DFT results

optB86b-vdW+SOC run on tetranickel nitride (Ni₄N) (Pm-3m, cubic), (001) plane strained biaxially by -0.8% finished: magnetic moment per atom = 0.25 Bohr magnetons per atom
HSE06 run on CuAg₃ (P-6m2, hexagonal) finished: enthalpy of formation = 0.07 eV atom⁻¹
HSE06 run on Au₂CuSn (R3m, rhombohedral) finished: mean atomic volume = 19.1 Å3/atom
rMS-RPBEl run on Rb₂HgTe (Fm-3m, cubic) finished: mean atomic volume = 45.2 Å3/atom
PET-OMAD-S (machine-learned potential) run on CdHgZn₂Se₄ (P3m1, trigonal) finished: Voigt–Reuss–Hill shear modulus = 19.11 GPa, Hill-averaged Young's modulus = 51.39 GPa, c11 = 77.50 GPa, c12 = 42.59 GPa, c13 = 38.81 GPa, c33 = 103.2 GPa
r²SCAN run on molybdenum tetraphosphide (MoP₄) (C2/m, monoclinic) finished: DOS within ~0.2 eV of E_F = 0.286 states/eV per atom, direction-averaged Drude plasma frequency = 2.842 eV, mean ρ_0 × λ over crystal directions = 28.71 10⁻¹⁶ Ω m²
HISS run on Na₂SnGeI₆ (R3, rhombohedral) finished: hole conductivity effective mass (directional harmonic mean) = 0.403 m₀, Voigt–Reuss–Hill shear modulus = 3.68 GPa, Hill-averaged Young's modulus = 9.34 GPa, c11 = 11.45 GPa, c12 = 5.09 GPa, c13 = 4.59 GPa
LDA run on ScAl₃O₆ (P-6m2, hexagonal) (remark: doubtful: it includes the strain energy of another functional's geometry) finished: enthalpy of formation = -3.27 eV atom⁻¹
r²SCAN run on Rb₂ZrClI₅ (I4mm, tetragonal) finished: enthalpy of formation = -1.68 eV atom⁻¹
HSE06 run on ZrW₂SSe₅ (Cm, monoclinic) (remark: doubtful: it includes the strain energy of another functional's geometry) finished: enthalpy of formation = -0.79 eV atom⁻¹
optB86b-vdW run on Ta₂S₅ (Cmmm, orthorhombic) finished: mean atomic volume = 24.3 Å3/atom
r²SCAN run on mercury telluride (HgTe) (P4₂/mnm, tetragonal) finished: ρ_calc = 7.262 g/cc, mean nearest-neighbour (NN) spacing = 2.811 Å, a-axis lattice constant = 8.031 Å, unit-cell parameter c = 4.654 Å, mean distance between the mercury site and the 4 closest atoms = 2.856 Å [experiment: HgTe (F-43m): density 8.17 g/cm³]
r²SCAN run on MgS (P63mc) finished: ρ_calc = 2.062 g/cc, mean nearest-neighbour (NN) spacing = 2.451 Å, a-axis lattice constant = 4.006 Å, unit-cell parameter c = 52.23 Å, mean distance between the magnesium site and the 4 closest atoms = 2.452 Å [experiment: MgS (cubic, Fm-3m): density 2.68 g/cm³ (theoretical density)]
PET-OMAD-S (machine-learned potential) run on Cd₂SrO₃ (P-3m1, trigonal) finished: Voigt–Reuss–Hill shear modulus = 40.94 GPa, Hill-averaged Young's modulus = 109.9 GPa, c11 = 178.5 GPa, c12 = 92.95 GPa, c13 = 83.88 GPa, c33 = 163.9 GPa
LDA run on 2H-silver finished: lowest zone-center optical phonon frequency (negative if imaginary) = 71.97 1/cm
SevenNet-l3i5 (machine-learned potential) run on Ta₆C₅ (C2/m, monoclinic), (001) plane strained biaxially by -1% finished: mean atomic volume = 12.1 Å3/atom
PET-OMat-S (machine-learned potential) run on MgZn₅O₆ (P-3m1, trigonal), under 6 GPa pressure finished: mean atomic volume = 9.8 Å3/atom
PBEsol run on BaSrPtGa (R3m, rhombohedral), under 2 GPa pressure (remark: without LO-TO splitting) finished: maximum zone-center phonon frequency (no LO-TO splitting) = 198 1/cm
HSE06 run on HgPbSe₂ (P-4m2, tetragonal), (110) plane strained biaxially by +2% finished: lattice strain Δd/d_0 of the (110) planes = -3.464 %
PBEsol run on PbMg₂CdTeSSe₂ (P1, triclinic) finished: mean atomic volume = 28.8 Å3/atom
PBEsol run on FeCoNiPt (Pmmm, orthorhombic) finished: DOS within ~0.4 eV of E_F = 0.855 states/eV per atom, spin polarization near the Fermi level = -34.02 %, highest zone-center phonon frequency of the computed cell = 285.7 1/cm, maximum local spin moment = 2.894 μ_B, formation energy referenced to the P4/mmm phases of FeCoNi₂ and FeCoPt₂ = -20.36 meV atom⁻¹
HSE12s run on PbSnSeTe (Amm2, orthorhombic), (010) plane strained biaxially by +2% finished: calculated E_g^dir = 0.793 eV
PBEsol run on CrFe₂GaC (P4/mmm, tetragonal) finished: magnetic moment per atom = 0.55 Bohr magnetons per atom
LDA run on Ge₄Si₃C (P3m1, trigonal) (remark: doubtful: it includes the strain energy of another functional's geometry) finished: enthalpy of formation = 0.34 eV atom⁻¹
GW (G0W0@HSE06) run on Cu₂BiAlOSe₃ (P1, triclinic) finished: calculated E_g^dir = 1.403 eV
WC run on GaBP₂ (P-4m2, tetragonal), (110) plane strained biaxially by -1.2% finished: mean atomic volume = 15.5 Å3/atom
r²SCAN run on CdZn₃Hg₂S₅Se (Cm, monoclinic), (001) plane strained biaxially by +2.4% finished: lowest zone-center optical phonon frequency (negative if imaginary) = 14.35 1/cm
HSE06 run on SrCaAu₂Sn₂ (P-3m1, trigonal) finished: bulk elastic modulus = 55 GPa
PBEsol run on 8H-ZnS (P63mc), +0.8% biaxial strain in the (11-20) plane finished: lowest zone-center optical phonon frequency (negative if imaginary) = 33.11 1/cm, ⟨ε_∞⟩ = 6.085, long-wavelength index of refraction (isotropic average) = 2.467 [experiment: unstrained ZnS (F-43m): electronic permittivity 5.13; unstrained ZnS (phase not stated): refractive index 2.37 (mean index)]
rVV10 run on Al₂SnI₆ (R3, rhombohedral) finished: c33 = 21.67 GPa, c44 = 5.10 GPa, highest zone-center phonon frequency of the computed cell = 436.8 1/cm, Poisson's ratio (Hill) = 0.295
PBEsol run on TiV₂TaC₄ (R3m, rhombohedral) finished: calculated band-gap energy = 0.00 eV
r²SCAN run on gallium phosphate (GaPO₄) (I-4, tetragonal) finished: calculated band-gap energy = 5.57 eV [experiment: GaPO4 (P3121): band gap 7.1 eV]